We ran DFT (r2SCAN) on V2As3 (C2/m) (remark: the magnetic order is undecided) and found that its largest local moment is 1.37 μB, its saturation magnetisation μ_0M_s is 0.32 T, its Fermi-level spin polarization magnitude is 12 % and its FM stabilisation energy against the most favourable competing order is 2 meV per magnetic atom.
When monoclinic Ni$_3$CuLi$_4$O$_8$ (#12) is calculated with r2SCAN+U, the volume per atom is 8.5 A^3/atom.
We ran DFT (r2SCAN) on V2F9 (P1) and found that its volume per atom is 12.9 A^3/atom.
We ran r2SCAN+U on tetragonal Co$_2$BaO$_4$ (#82) and found that its volume per atom is 16.2 A^3/atom.
We ran DFT (r2SCAN) on monoclinic SnAg$_2$Na$_2$O$_4$ (#12) and found that its net magnetization is 0.00 μB per atom.
When rhombohedral Be$_3$CuTi$_2$ (#166) is calculated with DFT (PBE), the enthalpy of formation is -0.18 eV per atom.
When triclinic ordered Cd$_{0.5}$Zn$_{0.5}$VO$_3$ (#2) is calculated with DFT (r2SCAN), the net magnetization is 0.20 μB per atom.
We ran r2SCAN+rVV10 on I-copper tungsten sulfide and found that its density is 4.96 g/cc, its E$_{compound}$ − E$_{competing}$ phases is 39 meV per atom and its atomization energy per atom is 4.66 eV per atom.
We ran r2SCAN+U fit to orders, Monte Carlo on cubic CrPtKF$_6$ (#216) and found that its Curie temperature from energy mapping is 221 K.
When orthorhombic SnMgLi$_2$Se$_4$ (#31) is calculated with r2SCAN+rVV10, the net magnetization is 0.00 μB per atom.
When Ba3BiN (Pm-3m) is calculated with DFT (r2SCAN), the enthalpy of formation is -0.98 eV per atom.
When tetragonal Fe$_2$SrP$_2$ (#139) is calculated with DFT (PBE), the density is 5.24 g/cc, the E$_{compound}$ − E$_{competing}$ phases is -120 meV per atom, the atomization energy per atom is 4.53 eV per atom and the density of states at the Fermi level is 0.51 per eV per atom.
We ran DFT (r2SCAN) on rhombohedral TiZnLu$_2$O$_6$ (#146) and found that its density is 7.83 g/cc, its E$_{compound}$ − E$_{competing}$ phases is 53 meV per atom and its atomization energy per atom is 6.39 eV per atom.
When hexagonal BiAuK (#194) is calculated with hybrid DFT (HSE06), the calculated bandgap energy is 0.00 eV.
We ran DFT (r2SCAN) on orthorhombic AlCuHf (#63) and found that its net magnetization is 0.00 μB per atom.
When manganese metagermanate perovskite is calculated with DFT (r2SCAN), the volume per atom is 9.6 A^3/atom. As measured, MnGeO3 (Pbca) has a volume of 12.07 Å³/atom (diffraction).
We ran r2SCAN+U on TiBO3 (C2/c) and found that its current spin polarization P (maximized over direction) is 0.0 %, its largest altermagnetic band splitting is 0.00 eV, its avg. altermagnetic splitting ΔE$_{avg}$ is 0.000 eV and its energy gain of the most stable altermagnetic configuration over the lowest non-altermagnetic one is -8.0 meV per magnetic atom.
We ran DFT (PBE) on hexagonal FeMg$_3$Y$_3$Sb$_2$ (#189) and found that its net magnetization is 0.00 μB per atom.
When triclinic Sn$_4$Cs$_2$Se$_9$ (#1) is calculated with r2SCAN+rVV10, the enthalpy of formation is -0.68 eV per atom.
When orthorhombic FeOCl (iron oxychloride) (#31) is calculated with r2SCAN+rVV10, the net magnetization is 0.00 μB per atom.
We ran PET-MAD corrected by r2SCAN, by classical dynamics at 300 K on quartz-type boron phosphate (#152) and found that its linear expansion coefficient α at 300 K from MD with a DFT-corrected force field is 10.3 ×10⁻⁶ K⁻¹.
We ran DFT (r2SCAN) on LiAgF3 (Pca21) and found that its largest local moment is 0.48 μB, its saturation magnetisation μ_0M_s is 0.00 T and its FM stabilisation energy against the most favourable competing order is -66 meV per magnetic atom.
We ran DFT (r2SCAN) on orthorhombic VF$_3$ (vanadium(III) fluoride) (#74) and found that its density is 3.09 g/cc and its atomization energy per atom is 5.06 eV per atom. When VF3 (R-3c) is measured, the density is 3.36 g/cm³ (292 K, pycnometer) and the cohesive energy is 5.09 eV per atom (heats of formation).
When orthorhombic Ir$_{11}$Er$_3$B$_4$ (#65) is calculated with DFT (PBE), the density is 16.58 g/cc, the E$_{compound}$ − E$_{competing}$ phases is 22 meV per atom and the density of states at the Fermi level is 0.45 per eV per atom.
When rhombohedral Gd$_2$CBr (#166) is calculated with r2SCAN+rVV10, the enthalpy of formation is -1.14 eV per atom.
We ran r2SCAN+rVV10 on Na2CoSe2 (Ibam) and found that its calculated bandgap energy is 1.29 eV.
When orthorhombic NiY$_2$BaO$_5$ (#71) is calculated with r2SCAN+U+rVV10, the calculated bandgap energy is 2.62 eV. When it is measured, the band gap is 2.3 eV (photoemission and inverse photoemission).
When cubic ZnRh$_6$CrC (#216) is calculated with DFT (PBE), the largest local moment is 2.61 μB, the saturation magnetisation μ_0M_s is 0.18 T, the Fermi-level spin polarization magnitude is 19 % and the FM stabilisation energy against the most favourable competing order is 129 meV per magnetic atom.
We ran DFT (PBE) on tetragonal Zr$_3$Si$_2$ (#127) and found that its enthalpy of formation is -0.90 eV per atom. When Zr3Si2 (P4/mbm) is measured, the formation enthalpy is -385 kJ/mol (298 K).
When LuMn6Sn6 (P6/mmm) is calculated with DFT (r2SCAN), the enthalpy of formation is -0.17 eV per atom.
We ran DFT (PBE) on PrHg (Pm-3m) and found that its enthalpy of formation is -0.49 eV per atom.
We ran HSEsol on tetragonal Ca$_3$SeS$_2$ (#139) and found that its calculated direct gap E$_g$^dir is 3.24 eV, its density is 3.10 g/cc and its E$_{compound}$ − E$_{competing}$ phases is 12 meV per atom.